DFT results

When TiSiO4 in P2 (-0.5% biaxial strain in the (001) plane) is calculated with r2SCAN, the calculated band gap is 4.5 eV. When HfZrTa2Te8 in P2/m (-2.4% uniaxial strain along [010]) is calculated with r2SCAN+D3(BJ), the density of states within about 0.4 eV of the Fermi level is 0.423 states/eV per atom, the energy relative to the unstrained cell is 3.559 meV/atom and the uniaxial stress, positive in tension is -1.806 GPa. We ran PBEsol on PdPt3Se3Te in Pm and found that its shear modulus (Hill average) is 17.74 GPa and its Young's modulus (Hill average) is 50.36 GPa. When Lu<sub>2</sub>YLaO<sub>6</sub> in Pm, no. 6 is calculated with PBE, the density is 7.879 g/cm³, the mean distance to the nearest neighbour is 2.253 Å, the lattice constant a is 5.926 Å, the lattice constant b is 3.663 Å, the lattice constant c is 6.543 Å and the β of the conventional cell is 91.05 °. We ran SevenNet-l3i5 (machine-learned potential) on Sn2TiTaO6 in Pmm2 (+2% biaxial strain in the (001) plane) and found that its energy relative to the unstrained cell is 8.212 meV/atom and its mean in-plane stress, positive in tension is 4.810 GPa. When RuPdNi2Ge4 in Pm (+1.5% biaxial strain in the (001) plane, other dimensions held) is calculated with BLYP, the calculated band gap is 0.0 eV. We ran PBEsol on SnSi<sub>2</sub>Ge<sub>3</sub> in Imm2, no. 44 (uniaxial strain ε = -1% along [010]) and found that its lattice constant a is 4.045 Å, its lattice constant b is 12.00 Å, its lattice constant c is 5.748 Å, its density is 4.676 g/cm³, its mean distance to the nearest neighbour is 2.422 Å and its shortest distance from Sn to its first shell of neighbours is 2.594 Å. When W<sub>3</sub>Ti in P2/m, no. 10 is calculated with PBE, the mean distance from the Ti site to its 8 nearest neighbours is 2.756 Å. When Pt<sub>2</sub>CoCa<sub>7</sub>O<sub>12</sub> in C2, no. 5 is calculated with r2SCAN, the largest spin moment on one atom is 2.640 μB. When ordered SrHf<sub>0.5</sub>Zr<sub>0.5</sub>O<sub>3</sub> in Pmm2, no. 25 is calculated with PBE, the calculated band gap is 3.5 eV. We ran WC on ordered CdS<sub>0.5</sub>Se<sub>0.5</sub> in R3m, no. 160 and found that its calculated smallest direct gap is 0.562 eV. We ran RPBE on ordered Hf<sub>0.5</sub>Zr<sub>0.5</sub>O<sub>2</sub> in P4/nbm, no. 125 and found that its calculated band gap is 3.8 eV. We ran rev-vdW-DF2 on Mo<sub>3</sub>NbSe<sub>8</sub> in P-6m2, no. 187 and found that its density is 6.727 g/cm³, its mean distance to the nearest neighbour is 2.556 Å, its lattice constant a is 3.340 Å, its lattice constant c is 25.88 Å and its mean distance from the Se site to its 3 nearest neighbours is 2.556 Å. We ran PBEsol on BaSrF2Cl2 in R-3m (remark: doubtful: it includes the strain energy of another functional's geometry) and found that its formation energy is -3.0 eV/atom. We ran PBEsol on B3 AlP (uniaxial strain ε = +3% along [001]) and found that its density is 2.332 g/cm³, its mean distance to the nearest neighbour is 2.376 Å, its shortest distance from P to its first shell of neighbours is 2.376 Å, its longest distance from P to its first shell of neighbours is 2.376 Å and its mean transverse strain is -0.978 %. As measured, unstrained AlP (cubic, F-43m) has a density of 2.4 g/cm³ (300 K). When Nb2TiPdSi4 in Pm is calculated with PBEsol, the volume is 15 Å³/atom. We ran PBEsol on Y<sub>2</sub>SbBi in R-3m, no. 166 and found that its volume is 29 Å³/atom. We ran WC on AlGa<sub>2</sub>PAs<sub>2</sub> in I-4m2, no. 119 and found that its calculated band gap is 1.2 eV. We ran PET-OMat-S (machine-learned potential) on PtZrCo<sub>6</sub>Ge<sub>5</sub> in P-6m2, no. 187 (remark: without LO-TO splitting) and found that its highest zone-center phonon is 346 cm-1. When ordered Sn<sub>0.25</sub>Ge<sub>0.75</sub>S<sub>0.25</sub>Se<sub>0.5</sub>Te<sub>0.25</sub> in Pmm2, no. 25 is calculated with PBEsol, the formation energy is -0.2 eV/atom. When a 2D sheet of ordered Sc<sub>2</sub>S<sub>1.5</sub>Se<sub>1.5</sub> is calculated with PBEsol, the ionization potential is 6.6 eV. When C15 Mo<sub>2</sub>Zr ((001) biaxial strain, ε = +1.6%) is calculated with PET-OMat-S (machine-learned potential), the energy relative to the unstrained cell is 6.271 meV/atom and the mean in-plane stress, positive in tension is 3.354 GPa. We ran PBE+D3(BJ) on ordered In<sub>0.75</sub>Ga<sub>0.25</sub>Se<sub>0.5</sub>S<sub>0.5</sub> in P3m1, no. 156 and found that its formation energy is -0.5 eV/atom. We ran PET-OMat-S (machine-learned potential) on CuGd<sub>2</sub>O<sub>4</sub> in I4/mmm, no. 139 (uniaxial strain ε = -0.5% along [001]) and found that its volume is 13 Å³/atom. Experiment gives unstrained CuGd2O4 (I4/mmm) a volume of 12.85 Å³/atom (diffraction). We ran MS2 on PbZrO3 in Amm2 and found that its calculated band gap is 2.7 eV. When a 2D sheet of ordered W<sub>0.5</sub>Mo<sub>0.5</sub>Se<sub>2</sub> (biaxial strain ε<sub>∥</sub> = +3%) is calculated with rSCAN, the electron effective mass is 0.36 m_e. We ran rVV10 on 1T-PtSe<sub>2</sub> in P-3m1, no. 164 ([1-100], [0001] shear strain component = +2.25%) and found that its density of states within about 0.2 eV of the Fermi level is 0.237 states/eV per atom, its energy relative to the unstrained cell is 0.971 meV/atom and its shear stress is 0.617 GPa. We ran WC on In3AuP4 in Pmmm and found that its density of states within about 0.2 eV of the Fermi level is 0.365 states/eV per atom. When H<sub>2</sub>Mg<sub>2</sub>SiO<sub>5</sub> in Imm2, no. 44 ((001) biaxial strain, ε = -1%) is calculated with r2SCAN, the longest distance from Si to its first shell of neighbours is 1.639 Å and the strain normal to the (001) plane is 0.947 %. We ran MACE-MPA-0 (machine-learned potential) on SiC in P-6m2, no. 187 and found that its volume is 10 Å³/atom. Experimentally, SiC (R3m) has a volume of 10.33 Å³/atom (diffraction). When NiMnF<sub>4</sub> in Cmmm, no. 65 is calculated with PBEsol (remark: doubtful), the hole mass (harmonic mean over directions) is 2.832 m_e. We ran PBE+D3(BJ) on CdCaCl<sub>4</sub> in P2/m, no. 10 and found that its density is 3.099 g/cm³, its mean distance to the nearest neighbour is 2.676 Å, its lattice constant a is 5.826 Å, its lattice constant b is 3.963 Å, its lattice constant c is 6.830 Å and its β of the conventional cell is 90.29 °.